wurtzite magnesium telluride
functional: PET-OMat-S (machine-learned potential)
volume per atom: 34.5 Å³/atom
expt.: volume = 33.00 Å³/atom (diffraction)

In8N7Sb in Cm
functional: SevenNet-l3i5 (machine-learned potential)
volume per atom: 18.1 Å³/atom

wurtzite zinc oxide in P6_3mc
functional: PW91
volume per atom: 12.2 Å³/atom
expt.: volume = 11.90 Å³/atom (293 K, diffraction)

MoCo3GeSi3 in R3
functional: MACE-MPA-0 (machine-learned potential)
volume per atom: 12.2 Å³/atom

tetradymite-type Sb2SeTe2, +1.5% uniaxial strain along [11-20]
functional: rev-vdW-DF2
volume per atom: 31.0 Å³/atom
expt.: unstrained Sb2SeTe2 (R-3m): volume = 30.32 Å³/atom (302 K, diffraction)

Cu2CdSn in P-6m2, -1.2% biaxial strain in the (11-20) plane
functional: PBE
volume per atom: 19.0 Å³/atom

RhCo in R-3m
functional: MACE-MPA-0 (machine-learned potential)
volume per atom: 13.0 Å³/atom

NiB in P63/mmc
functional: PBEsol
volume per atom: 8.3 Å³/atom
expt.: NiB (Cmcm): volume = 8.02 Å³/atom (diffraction)

ordered In1.5Ga0.5S3 in R3, +1.5% biaxial strain in the (0001) plane
functional: r2SCAN
volume per atom: 21.6 Å³/atom

In2GaP2As in Imm2
functional: PBE
volume per atom: 25.7 Å³/atom

AgCuAs2S2 in Pmn21, -1% biaxial strain in the (010) plane
functional: PBE
volume per atom: 21.7 Å³/atom

Li2NbPO6 in R3
functional: PBEsol
volume per atom: 9.5 Å³/atom